Simulation summary

HSE06+D3 gives CdAl2S4 (Pnma) a mean atomic volume of 21.5 Å³ per atom. When CdAl2S4 (I-4) is measured, the volume is 22.82 Å³/atom (diffraction).

r2SCAN meta-GGA predicts that RuIr2Sn7 (#139) has a ρ of 10.49 g cm⁻³, an E_compound − E_competing phases of -7 meV per atom, a cohesive energy (E_coh) of 4.58 eV/atom and an electronic density of states at the Fermi level N(E_F) of 0.30 per eV per atom.

r2SCAN meta-GGA predicts that CePt8 (I4/mmm) has a formation energy from the elements of -0.44 eV/atom.

r2SCAN+rVV10 gives the (010) facet of ordered GeSe0.5S1.5 (#13) a depth of the valence band maximum below the vacuum level in semilocal DFT of 5.61 eV and a depth of the conduction band minimum below the vacuum level in semilocal DFT of 4.64 eV.